Simulation summary

DFT-LDA run on hexagonal CSTl2V in P-6m2, ferromagnetic (0001) planes stacked antiferromagnetically (remark: doubtful) finished: magnetic moment = 0.00 μB/atom
GGA-PBE run on sphalerite-type cadmium telluride finished: electron effective mass = 0.05 m_e [experimental value: electron mass = 0.1 m_e (298 K)]
GGA-PBE run on orthorhombic Sn2Ti2Zn2Zr in Fmmm finished: formation energy = -0.30 eV/atom
GGA-PBEsol run on rhombohedral Lu2O6TiY in R32 finished: density = 7.321 g/cm³, mean distance to the nearest neighbour = 2.028 Å, lattice constant a = 5.666 Å, lattice constant c = 14.26 Å, mean distance from the Ti site to its 3 nearest neighbours = 1.908 Å
CHGNet 0.3.0 (machine-learned potential) run on hexagonal Rh3Ru7 in P-6m2, shear strain of +4.5% between the [1-100] and [0001] directions finished: energy relative to the unstrained cell = 3.298 meV/atom, shear stress = 1.728 GPa
GGA-PBEsol run on monoclinic MgO2Zn in C2/m, under uniaxial strain of -1.2% in the [100] direction finished: longest distance from O to its first shell of neighbours = 2.150 Å, mean transverse strain = 0.298 %
r²SCAN run on orthorhombic Cd2Ge2S3Te in Pmmm finished: volume = 22.0 Å³/atom
r²SCAN run on orthorhombic O8TiVW2 in Pmmm, shear strain of +5.4% between the [010] and [001] directions (remark: doubtful) finished: shear stress = 2.938 GPa
PBE0 run on trigonal GaInN2 in P3m1 finished: calculated smallest direct gap = 2.149 eV [experimental value: In0.5Ga0.5N (alloy, wurtzite, P63mc): band gap = 1.75 eV (film, 295 K, optical absorption)]
rev-vdW-DF2 run on orthorhombic MoNbSe8W2 in Pmm2, under uniaxial strain of -1% in the [001] direction (remark: doubtful: the average over energy may be far from the value at the Fermi level itself, and can even change the other way) finished: density of states within about 0.4 eV of the Fermi level = 0.271 states/eV per atom
WC run on WSeTe, sheet finished: electron affinity = 3.30 eV
GGA-PBEsol run on PtAl2 in P4/mmm (remark: without LO-TO splitting) finished: highest zone-center phonon = 339 cm-1
GGA-PBEsol run on cubic CuHgPt2 in Fm-3m finished: volume = 15.4 Å³/atom
rigid-ion Morse (force field) run on orthorhombic zinc metasilicate (ZnSiO3) in Imm2, (100)-plane biaxial strain: -1.2% finished: energy relative to the unstrained cell = 3.079 meV/atom, mean in-plane stress, positive in tension = -4.643 GPa
GGA-PBEsol run on hexagonal cadmium sulfide (CdS) in P63mc finished: electron effective mass = 0.11 m_e [experimental value: CdS (wurtzite, P63mc): electron mass = 0.21 m_e (300 K)]
GGA-PBE run on monoclinic CdO2Zn in Cm finished: shortest distance from Zn to its first shell of neighbours = 1.973 Å, longest distance from Zn to its first shell of neighbours = 2.046 Å
MACE-MPA-0 (machine-learned potential) run on trigonal Ge3Si in P3m1, (0001)-plane biaxial strain: +0.75% finished: volume = 22.9 Å³/atom
GFN1-xTB (tight binding) run on trigonal C4Si3Ta in P3m1 finished: elastic constant C33 = 368.9 GPa, elastic constant C44 = 50.48 GPa, Poisson's ratio (Hill average) = 0.311, longitudinal speed of sound in a polycrystal = 7.190 km/s, transverse speed of sound in a polycrystal = 3.766 km/s, elastic Debye temperature = 548.9 K
r²SCAN run on Hf3NbSi8 in C222 finished: volume = 15.6 Å³/atom
r²SCAN run on rhombohedral Ca3FeO6Y in R-3c finished: largest spin moment on one atom = 4.040 μB
optB86b-vdW run on orthorhombic MoPTi in Pmn21, (001)-plane biaxial strain: +2.4% finished: density of states within about 0.4 eV of the Fermi level = 0.599 states/eV per atom
rev-vdW-DF2 run on hexagonal Mo3ReS8 in P-6m2 finished: calculated band gap = 0.00 eV
DFT-LDA run on tetragonal Co3MoRu3Ti in P4mm finished: density of states within about 0.2 eV of the Fermi level = 1.170 states/eV per atom
GGA-PBEsol run on Tl2SiSe3 in P-1 finished: density = 6.640 g/cm³, mean distance to the nearest neighbour = 2.542 Å, lattice constant a = 6.554 Å, lattice constant b = 6.569 Å, lattice constant c = 8.400 Å, mean distance from the Si site to its 4 nearest neighbours = 2.297 Å [experimental value: density = 6.49 g/cm³ (triclinic, X-ray density), a = 6.875, b = 6.866, c = 8.731 Å (X-ray diffraction, on the paper's own axes)]
r²SCAN+rVV10 run on monoclinic NaO5PV in C2/c, FM finished: magnetic moment = 0.12 μB/atom
DFT-LDA run on KLiBi2O6 in R32, -2% uniaxial strain along [1-100] finished: volume = 13.3 Å³/atom
GGA-PBE run on Cs2AgGaCl6 in Fm-3m finished: formation energy = -1.42 eV/atom
MACE-MPA-0 (machine-learned potential) run on trigonal Fe3NiPtRu in P3m1 (remark: not the ground state) finished: formation energy = 0.05 eV/atom
PW91 run on trigonal silicon carbide (SiC) in P3m1 (remark: doubtful: it includes the strain energy of another functional's geometry) finished: energy relative to the P63mc structure = 0.85 meV/atom
HSE run on BaS2 in C2/c, +4.5% shear strain between [100] and [010] finished: calculated band gap = 2.47 eV [experimental value: BaS2 (C2/c): optical gap = 2.7 eV (give or take 0.1, taken as an indirect gap, at room temperature, from a Tauc plot of transmittance, on a polycrystalline film)]
DFT-LDA run on cubic copper (Cu) in Fm-3m (remark: doubtful) finished: longitudinal speed of sound in a polycrystal = 5.451 km/s, transverse speed of sound in a polycrystal = 2.598 km/s, elastic Debye temperature = 392.9 K [experimental value: longitudinal speed of sound = 4700 m/s (mean value), transverse speed of sound = 2243 m/s (polycrystal, unstressed, polarised parallel to later stress axis, EMAR), Debye temperature = 310 K (fcc, X-ray diffraction)]
GGA-PBE run on Ba3SnTi2O9 in P4/mmm finished: volume = 13.6 Å³/atom